Calculated properties

Lu3Sb5O12 (space group I-43m)
functional: r2SCAN0
calculated band gap: 5.12 eV

TaNbMo2P4 (space group Amm2), +3% biaxial strain in the (001) plane
functional: rSCAN
calculated band gap: 0.00 eV

zinc-blende mercury(II) sulfide
functional: HSE06
calculated band gap: 0.00 eV
measured: HgS (F-43m): optical gap = 0.54 eV (film, absorption edge from transmission and reflection)

SiO2 (space group P6222), -3.6% uniaxial strain along [1-100]
functional: HSE06@PBE
calculated band gap: 7.40 eV
measured: unstrained SiO2 (quartz, P3121): band gap = 9.0 eV (approximate)

ZrTi5 (space group No. 187), +3% uniaxial strain along [11-20]
functional: SCAN
calculated band gap: 0.00 eV

TaNbO5 (space group P2/m), at 20 GPa
functional: HSE06@PBE
calculated band gap: 4.23 eV

BiSeI (bismuth selenide iodide) (space group No. 62)
functional: r2SCAN+rVV10
calculated band gap: 1.81 eV
measured: band gap = 1.29 eV (powder, diffuse reflectance)

Co3Ni2Si10 (space group No. 12)
functional: LDA
calculated band gap: 0.00 eV

Si (elemental silicon) (space group No. 139), started as Immm
functional: r2SCAN
calculated band gap: 0.00 eV
measured: Si (phase not stated): band gap = 1.12 eV (near room temperature)

LaLuY2O6 (space group No. 156), -0.75% biaxial strain in the (0001) plane
functional: rev-vdW-DF2
calculated band gap: 3.89 eV

Y4Pd4AlBi (space group No. 83)
functional: WC
calculated band gap: 0.00 eV

AlBN2 (space group No. 187)
functional: r2SCAN+rVV10
calculated band gap: 3.59 eV